Computed values

r2SCAN meta-GGA predicts that Ag5Sn (C2) has a volume of 18.2 Å3/atom.
DFT (PBEsol) predicts that GaNbF6 (Fm-3m, #225) has a volume of 22.4 Å3/atom.
GAM gives SrRu2GeP (I4mm, #107) a volume of 18.6 Å3/atom.
SevenNet-0 (machine-learned potential) predicts that Pt2PdAl (P4/mbm, #127) (remark: doubtful: it relaxed to a cell whose proportions differ from the given one's by over 8%) has a volume of 15.1 Å3/atom.
OFR2 predicts that cubic antiperovskite Li3OI has a volume of 13.6 Å3/atom.
PET-MAD-S 1.6 (machine-learned potential) predicts that θ-aluminium oxide has a volume of 9.4 Å3/atom. Experimentally, it has a volume of 9.37 Å³/atom (diffraction).
DFT (PBEsol) predicts that Au2CdGeSe2Te2 (C2, #5) has a volume of 27.1 Å3/atom.
HSE06 hybrid DFT gives GdCoSi3 (Fmm2, #42) a volume of 15.5 Å3/atom.
TPSS predicts that Na4Au2PSb (Amm2, #38) has a volume of 24.1 Å3/atom.
PET-OMAD-S (machine-learned potential) predicts that SrLaAu2P2 (P-3m1, #164) (-2.4% uniaxial strain parallel to [11-20]) has a volume of 22.0 Å3/atom.
DFT-LDA predicts that BaAuSn3 (I4mm) has a volume of 27.2 Å3/atom. When BaAuSn3 (I4mm) is measured, the volume is 27.75 Å³/atom (293 K, diffraction).
SevenNet-0 (machine-learned potential) gives ScInAl2N4 (P-4m2, #115) (P = 5 GPa) a volume of 12.5 Å3/atom.